* Sn3Mn2La9 [P-3m1, trigonal]: r2SCAN E_form -0.36 eV atom⁻¹
* CaZn2O3 [Immm], at 15 GPa: HSE06+BSE 589 nm refractive index with excitonic contributions included 2.061
* Mo3Ti [Fm-3m, cubic], at 5 GPa: LDA calculated E_g 0.00 eV
* Ba4SnGeBi4 [Cm, monoclinic], -1.2% biaxial strain in the (010) plane: HSE06 calculated E_g 0.00 eV
* FeMn4Ta5 [P4/mmm, tetragonal]: PBEsol+SOC magnetic moment per atom 0.06 μ_B/atom
* LiHSe [Cc]: PBEsol strong-absorption onset (α = 10 μm⁻¹) 4.349 eV, optical reflectance for 589 nm light 13.35 %, real part of the complex refractive index at 589 nm 2.152, optical constant k at λ = 589 nm 0.000, real part of the complex refractive index at 193 nm 2.482, optical constant k at λ = 193 nm 1.867
* CrZr2Hf3N6 [P2/m, monoclinic], +2% uniaxial strain along [100], other dimensions held: PBEsol mean nearest-neighbour (NN) spacing 2.200 Å, shortest bond length from N to its first coordination sphere 2.146 Å, maximum distance from N to its first-shell neighbors 2.341 Å
* Ti4K2O9 [C2/m, monoclinic], at 4 GPa: r2SCAN V/N 12.6 Å^3/atom
* CoCuLuBaO5 [P4mm, tetragonal]: MVS mean density of states in a window of roughly ±0.2 eV centred on E_F 0.325 states/eV per atom, electron spin polarization in an energy window around E_F -55.25 %, largest on-site spin moment 3.025 μB
* In2Mg [I4/mmm, tetragonal], +1.5% uniaxial strain along [110]: MACE-MPA-0 (machine-learned potential) V/N 24.8 Å^3/atom
* YbH4N2 [I41/amd, tetragonal]: MACE-MPA-0 (machine-learned potential) E_form -0.75 eV atom⁻¹
* NbTa3O10 [P1, triclinic]: evGW0@r2SCAN calculated smallest valence-to-conduction band gap at the same k-point 4.878 eV
* Ge5Si5C2 [Cm, monoclinic], +0.8% uniaxial strain along [010]: r2SCAN a-axis length 19.07 Å, lattice constant b 3.667 Å, cell parameter along the c axis 6.420 Å, volumetric mass density 4.130 g/cc, mean nearest-neighbour (NN) spacing 2.145 Å, shortest bond length from Si to its first coordination sphere 1.976 Å
* Ag3KF6 [Cmmm, orthorhombic]: PBEsol mean density of states in a window of roughly ±0.2 eV centred on E_F 0.434 states/eV per atom
* Cd3ZnSeTe3 [P3m1]: mBJ strong-absorption onset (α = 10 μm⁻¹) 3.016 eV, optical reflectance for 589 nm light 21.78 %, real part of the complex refractive index at 589 nm 2.745, optical constant k at λ = 589 nm 0.108, real part of the complex refractive index at 193 nm 1.708, optical constant k at λ = 193 nm 2.091
* SnCd3Te4 [Pm-3m, cubic]: r2SCAN V/N 29.0 Å^3/atom
* HfAl2SrO6 [P-6m2, hexagonal]: LDA mean density of states in a window of roughly ±0.2 eV centred on E_F 0.124 states/eV per atom
* NiRuIrMgC [Pmmm, orthorhombic]: PBEsol V/N 12.3 Å^3/atom
* SeO2 [Fm-3m, cubic]: optB88-vdW V/N 11.6 Å^3/atom [expt.: SeO2 (P42/mbc): volume 14.58 Å³/atom (139 K, diffraction)]
* Ni4YLaSi4 [Cmmm, orthorhombic]: PBEsol E_form -0.87 eV atom⁻¹
* AlInTeO2 [Cm, monoclinic]: rVV10 E_form -1.50 eV atom⁻¹
* HgAg2SiS3Se [Cm, monoclinic]: MACE-MPA-0 (machine-learned potential) E_form -0.31 eV atom⁻¹
* GaCuClBr3 [P1, triclinic]: PBEsol effective mass of electrons 0.41 mₑ
* Ti3Ga [I4/mmm]: r2SCAN V/N 16.2 Å^3/atom [expt.: Ti3Ga (P63/mmc): volume 16.54 Å³/atom (diffraction)]